Q: What does PBEsol give for trigonal FeSb2O6 (No. 163)?
A: The volume is 11.4 Å³ per atom.

Task: estimate the SevenNet-0 (machine-learned potential) result for monoclinic ordered Mg0.5Zn0.5ZrP2O8 (No. 12).
Answer: volume 12.5 Å³ per atom

Q: What does BLYP give for Ta2W7 (P-3m1) (remark: doubtful: it includes the strain energy of another functional's geometry)?
A: The energy of formation is -0.06 eV per atom.

Q: What does r2SCAN give for rhombohedral V6Ru7 (No. 166) ([0001] axis strained uniaxially by +0.75%)?
A: The volume is 13.4 Å³ per atom.

Task: estimate the PET-OMAD-S (machine-learned potential) result for Ba2TcSe4 (I4/mmm).
Answer: volume 27.1 Å³ per atom

Q: What does PBEsol give for monoclinic TiNb2TaC4 (No. 10) (cell parameters taken from TiW2TaC4)?
A: The density of states within about 0.2 eV of the Fermi level is 0.319 states/eV per atom.

Q: What does SOGGA give for orthorhombic Fe3Co3Pt2 (No. 25)?
A: The net moment is 1.67 μB per atom.

Q: What does r2SCAN give for LiAgAl2Sn2Se8 (Imm2)?
A: The longest distance from Ag to its first shell of neighbours is 2.613 Å.

Q: What does PBEsol give for triclinic Cu2HgSnS2Se2 (No. 1) (P = 4 GPa)?
A: The calculated band gap is 0.00 eV.

Q: What does r2SCAN give for trigonal K2MgCoH6 (No. 164)?
A: The energy of formation is -0.27 eV per atom.

Q: What does HISS give for Mn2GeCl6 (C2/m) (on the lattice of Mn2GeBr6)?
A: The hole mass (harmonic mean over directions) is 2.380 m_e and the largest spin moment on one atom is 4.674 μB.

Task: estimate the PBEsol result for NbNi2Pt3Al2 (P3m1).
Answer: volume 14.2 Å³ per atom

Task: estimate the r2SCAN+rVV10 result for SnZnSSe (P3m1) (+2% biaxial strain in the (0001) plane).
Answer: lattice constant a 3.935 Å, lattice constant c 15.63 Å, density 4.677 g/cm³, mean distance to the nearest neighbour 2.505 Å, shortest distance from Se to its first shell of neighbours 2.718 Å and longest distance from Se to its first shell of neighbours 2.719 Å

Task: estimate the PBEsol+DMFT result for orthorhombic Co5Al7 (No. 38).
Answer: calculated band gap 0.00 eV

Task: estimate the r2SCAN result for trigonal ordered Fr2KI0.5Cl2.5 (No. 164).
Answer: hole mass (harmonic mean over directions) 1.827 m_e

Task: estimate the PBEsol result for HgAlSbSe (R3m).
Answer: calculated band gap 0.00 eV

Task: estimate the PBEsol result for triclinic Li2CdSiTe4 (No. 1).
Answer: energy of formation -0.42 eV per atom

Q: What does r2SCAN+D3(BJ) give for rhombohedral COTe (No. 160) (P = 0.5 GPa) (remark: without LO-TO splitting)?
A: The top optical phonon is 1971 cm⁻¹.

Task: estimate the r2SCAN result for rhombohedral carbonyl sulfide (No. 160) (P = 3 GPa).
Answer: calculated smallest direct gap 5.009 eV

Q: What does WC give for trigonal HfTi2C2 (No. 156)?
A: The density of states within about 0.2 eV of the Fermi level is 0.387 states/eV per atom.

Q: What does r2SCAN give for orthorhombic Ga2BiSbO8 (No. 71)?
A: The volume is 11.3 Å³ per atom.

Q: What does LDA give for tetragonal Mn3CoAl4 (No. 123)?
A: The density of states within about 0.2 eV of the Fermi level is 0.503 states/eV per atom, the spin polarisation near the Fermi level is -29.66 % and the largest spin moment on one atom is 2.305 μB.

Q: What does r2SCAN+D3(BJ) give for triclinic C32H30O8S2 (No. 2) (P = 0.5 GPa)?
A: The volume is 9.1 Å³ per atom.
When C32H30O8S2 (P-1) at ambient pressure is measured, the volume is 9.78 Å³/atom (100 K, diffraction).

Task: estimate the N12 result for SrZrTeO6 (P312).
Answer: lowest optical phonon at the zone centre (negative if imaginary) 94.83 cm⁻¹, mean electronic relative permittivity 3.527, long-wavelength refractive index (mean over directions) 1.878 and birefringence (extraordinary less ordinary index) -0.264

Task: estimate the PBEsol result for orthorhombic Ni6Pd2Sn3Sb (No. 25) ([001] axis strained uniaxially by -0.5%).
Answer: density of states within about 0.4 eV of the Fermi level 0.648 states/eV per atom, energy relative to the unstrained cell 0.190 meV/atom and uniaxial stress, positive in tension -0.736 GPa

Task: estimate the PBEsol result for V2MnPd9 (P4/mmm).
Answer: bulk modulus 203 GPa

Task: estimate the MACE-MPA-0 (machine-learned potential) result for tetragonal LaCr2Si2 (No. 139) ([110] axis strained uniaxially by -0.8%).
Answer: energy relative to the unstrained cell 0.353 meV/atom and uniaxial stress, positive in tension -0.791 GPa

Task: estimate the SevenNet-0 (machine-learned potential) result for orthorhombic Sc4Bi3Se (No. 65) (Immm ordered phase, 42% dissimilar pairs).
Answer: volume 25.6 Å³ per atom

Task: estimate the MACE-MPA-0 (machine-learned potential) result for rhombohedral NaBi2TaO6 (No. 146) (R3 ordered phase, 50% dissimilar pairs).
Answer: bulk modulus 80 GPa

Q: What does MACE-MPA-0 (machine-learned potential) give for A15 Ti3Ir ([001] axis strained uniaxially by -1%)?
A: The energy relative to the unstrained cell is 0.437 meV/atom and the uniaxial stress, positive in tension is -0.923 GPa.

Q: What does PBEsol give for orthorhombic ordered Cs2AuP0.5Sb0.5 (No. 38)?
A: The volume is 37.1 Å³ per atom.

Q: What does HSE06 give for tetragonal Sc2OsAu (No. 123)?
A: The energy of formation is -0.76 eV per atom.